DFT results

WSSe (space group P-3m1), sheet, 1 layer by DFT-LDA → calculated smallest direct gap 1.799 eV; vs observed: WSSe (alloy, P63/mmc): optical gap 1.77 eV (1 layer, micro-photoluminescence peak)
ordered GaTe₀.₅Se₀.₅ (space group P6₃mc) by HSE06@PBE → calculated smallest direct gap 0.869 eV; vs observed: GaTe0.5Se0.5 (alloy, monoclinic, C2/m): band gap 1.8 eV (nanostructure, photoluminescence)
diamond (carbon) by PBEsol+D3 → calculated smallest direct gap 5.606 eV; vs observed: smallest direct gap 7.3 eV (ultraviolet reflectance with Kramers-Kronig analysis)
indium monotelluride (space group P6₃/mmc), 2D sheet, 2-layer-thick film by HSE06@PBE → calculated smallest direct gap 1.625 eV; vs observed: InTe (P63/mmc): band gap 1.8 eV (film, 2 layers, scanning tunnelling spectroscopy)
InAlSeTe (space group P3m1), sheet, 1 layer by PBE0@PBE → calculated smallest direct gap 3.479 eV
PtPdTe₄ (space group P2₁/c), (010) facet, 6.8 Å thick by DFT (PBEsol) → calculated smallest direct gap 0.354 eV
Hg5S3Se2 (space group R3m), (11-20) surface, 6.4 Å film by DFT (PBEsol) → calculated smallest direct gap 1.033 eV
orthorhombic BaF2 (space group Pnma), (001) surface, 8.0 Å film by HSE03 → calculated smallest direct gap 7.533 eV; vs observed: bulk BaF2 (Fm-3m): smallest direct gap 11.0 eV (far-UV reflectance)
ordered Cs₀.₅Na₀.₅F (space group R-3m), (11-20) facet, 7.6 Å thick by DFT (PBEsol) (remark: doubtful: the pseudopotential, basis or grid may have caused an error) → calculated smallest direct gap 5.170 eV
α-quartz germanium oxide, (0001) facet, 15.2 Å thick by DFT (PBE) → calculated smallest direct gap 3.546 eV; vs observed: bulk GeO2 (hexagonal, quartz type, P3121): band gap 6.6 eV
ordered In₀.₅Ga₀.₅N (space group Cm), (010) facet, 8.5 Å thick by r2SCAN meta-GGA → calculated smallest direct gap 0.981 eV; vs observed: In0.5Ga0.5N (alloy, wurtzite, P63mc): band gap 1.75 eV (film, 295 K, optical absorption)
2H-AgCoO2 (space group P63/mmc), (11-20) surface, 5.8 Å film by HSEsol (remark: doubtful: the step to a band edge, which was taken from another method's bands, may not hold here) → calculated smallest direct gap 2.194 eV
rutile TiO2 (space group P42/mnm), (110) surface, 13.0 Å film by PBE0+D3(BJ)-ATM → calculated smallest direct gap 4.427 eV; vs observed: bulk TiO2 (rutile, P42/mnm): smallest direct gap 3.2 eV
lead monoxide (space group Pmn2₁), 2D sheet, 2-layer-thick film by HSE06@PBE → calculated smallest direct gap 2.939 eV; vs observed: bulk PbO (P4/nmm): smallest direct gap 2.84 eV (300 K, optical absorption)
B1 rubidium chloride, (001) facet, 6.7 Å thick by HSE06@PBE → calculated smallest direct gap 5.955 eV; vs observed: bulk RbCl (NaCl type, Fm-3m): band gap 8.2 eV
YSc₅N₆ (space group C2/m), (100) facet, 13.8 Å thick by r2SCAN meta-GGA → calculated smallest direct gap 0.358 eV
SnGeSi₄ (space group P3m1), (11-20) facet, hydrogen-terminated film, 8.1 Å thick by HSE06@PBE → calculated smallest direct gap 1.791 eV
BiSbSTe2 (space group R3m) by PBE+D3(BJ) → calculated smallest direct gap 0.177 eV
tantalum(V) oxide (space group Cmmm), (010) facet, 13.1 Å thick by LAK → calculated smallest direct gap 2.557 eV; vs observed: bulk Ta2O5 (Amm2): band gap 4.0 eV (powder, diffuse reflectance)
ordered InSe₀.₆₂₅S₀.₃₇₅ (space group Cm) by PBE+D3(BJ) → calculated smallest direct gap 0.472 eV
InAl₂As₂Sb (space group Imm2), (100) facet, 8.4 Å thick by r²SCAN+D3(BJ) → calculated smallest direct gap 1.442 eV
Cd₂Sn₃O₈ (space group C2/m) by PBE0@PBE → calculated smallest direct gap 3.545 eV
Sb2SeTe2 (space group R3m) by PBE+D3 → calculated smallest direct gap 0.195 eV; vs observed: Sb2SeTe2 (alloy, R-3m): band gap 0.42 eV (98 K, FTIR)
sapphire (aluminium oxide), (0001) facet, 8.7 Å thick by HSE06@PBE → calculated smallest direct gap 6.576 eV; vs observed: bulk Al2O3 (hR10, R-3c): band gap 8.7 eV (ceramic, >99% purity)